Q: What does rev-vdW-DF2 give for PbGe2SnTe5 (P3m1) (under biaxial strain of +2% in the (0001) plane)?
A: The mean atomic volume is 31 Å^3/atom.

Q: What does PET-OMat-S (machine-learned potential) give for Hg3Mg3As2P (P-6)?
A: The second-order elastic constant C44 is 5.45 GPa.

Q: What does PET-MAD-S 1.6 (machine-learned potential) give for HfSiO4 (F-43m) (under biaxial strain of -1.5% in the (001) plane)?
A: The strain energy E_s is 2.178 meV/atom and the average in-plane stress (tensile positive) is -1.023 GPa.

Q: What does SevenNet-0+D3(BJ) (machine-learned potential) give for Zn2HgO3 (R3) (under biaxial strain of +3.6% in the (0001) plane)?
A: The strain energy E_s is 15.14 meV/atom and the average in-plane stress (tensile positive) is 4.704 GPa.

Task: estimate the rVV10 result for a sheet of As4SSe5.
Answer: EA 4.6 eV

Task: estimate the DFT (PBE) result for Mg2KRbF6 (Fm-3m).
Answer: calculated VBM–CBM gap 6.9 eV

Task: estimate the r2SCAN meta-GGA result for Sn2Cu3Ni3 (Pm) (uniaxial strain ε = -2% along [100]).
Answer: mean atomic volume 13 Å^3/atom

Q: What does DFT (PBEsol) give for Mo7CrN8 (P3m1)?
A: The mean atomic volume is 10 Å^3/atom.

Q: What does PET-OMAD-S+D3(BJ) (machine-learned potential) give for As2Te2ClI (P3m1)?
A: The frequency of the lowest Γ-point optical mode (negative values denote imaginary frequencies) is 29.22 1/cm.

Q: What does DFT (PBEsol) give for Al2BiLuO6 (P4/mmm)?
A: The conduction-band effective mass is 0.32 m0.

Task: estimate the DFT (PBE) result for ZnCd2MgTe4 (I-4) (under biaxial strain of +1% in the (001) plane).
Answer: (001) out-of-plane strain -1.234 %

As measured, Si0.5Ge0.5 (diamond-type random alloy, Fd-3m) has a highest zone-centre phonon of 490 cm⁻¹ (film, 300 K, Raman scattering).
Q: What does Tersoff (force field) give for SiGe (R-3m) (remark: without LO-TO splitting)?
A: The highest phonon wavenumber at q = 0 (without LO–TO splitting) is 502 1/cm.

Q: What does PET-OMAD-S (machine-learned potential) give for AlIn2As2Sb (Imm2) (uniaxial strain ε = -2% along [001])?
A: The mean atomic volume is 28 Å^3/atom.

Q: What does MACE-MPA-0 (machine-learned potential) give for ZrAl2SrO6 (P4/mmm)?
A: The second-order elastic constant C44 is 134.1 GPa, the Poisson's ratio (Hill) is 0.222, the polycrystalline longitudinal sound velocity is 8.106 km/s, the transverse elastic wave velocity in the polycrystal is 4.848 km/s and the θ_D from elastic constants is 733.7 K.

Task: estimate the r2SCAN meta-GGA result for WTaCN (P31m) (remark: doubtful: it includes the strain energy of another functional's geometry).
Answer: formation energy per atom -0.7 eV/atom

Q: What does DFT (PBE) give for Ge2As2Te5 (P-3m1) (under biaxial strain of -2% in the (0001) plane)?
A: The calculated VBM–CBM gap is 0.2 eV.